Calculated properties

crystal, symmetry, system, lab value, functional, remark, result
chalcopyrite ZnGeP2, I-42d, -0.5% biaxial strain in the (001) plane, unstrained ZnGeP2 (I-42d): volume = 20.05 Å³/atom (diffraction), r²SCAN, -, mean atomic volume 20 Å³/atom
Lu2Se3, C2/c, -, -, WC, doubtful: it includes the strain energy of another functional's geometry, energy difference ΔE with respect to the R-3c phase -15.81 meV atom⁻¹
WRu2Si, P4/mmm, -, -, HSE, -, calculated energy gap 0.0 eV
PdRhIn2, P4/mmm, -, -, GGA-PBEsol, -, ρ × λ (directional average) 11.20 10⁻¹⁶ Ω m²; in-plane ρ0 × λ (⊥ c) 13.04 10⁻¹⁶ Ω m²; ρλ along the c-axis 8.743 10⁻¹⁶ Ω m²; ν_VRH 0.387; polycrystalline longitudinal sound velocity 4.342 km s⁻¹; S-wave velocity of the polycrystalline material 1.867 km s⁻¹
CuAl2AsSe2, I-4m2, -, -, GGA-PBEsol, without LO-TO splitting, ω_max(Γ) 397 cm⁻¹
NaBiS2, R-3m, -, -, r²SCAN, -, lowest optical phonon frequency at Γ (imaginary shown as negative) 78.30 cm⁻¹; average ε∞ 7.621; static refractive index n(0) averaged over directions 2.761
HfPtGe, P-62m, -, -, PET-MAD-S 1.6 (machine-learned potential), -, E_f -0.9 eV per atom
NiAs-type BaO, -, -1% biaxial strain in the (10-10) plane, "unstrained BaO (NaCl type, Fm-3m): smallest direct gap = 3.98 eV (single crystal, 2 K, direct gap at X point)", B3PW91, -, calculated lowest direct bandgap 4.198 eV
Ti2Mg, I4/mmm, -, -, r²SCAN, -, E_f 0.0 eV per atom
KAgO2, C2/m, -, -, PBEsol+D3, doubtful: it relaxed to a cell whose proportions differ from the given one's by over 8%; without LO-TO splitting, ω_max(Γ) 571 cm⁻¹
MgTa2O6, Imm2, -, -, r²SCAN+rVV10, doubtful: it includes the strain energy of another functional's geometry, E_f -3.1 eV per atom
Y2Cu2Zn, Immm, on the lattice of Y2Pt2Zn, -, HSE, -, calculated energy gap 0.0 eV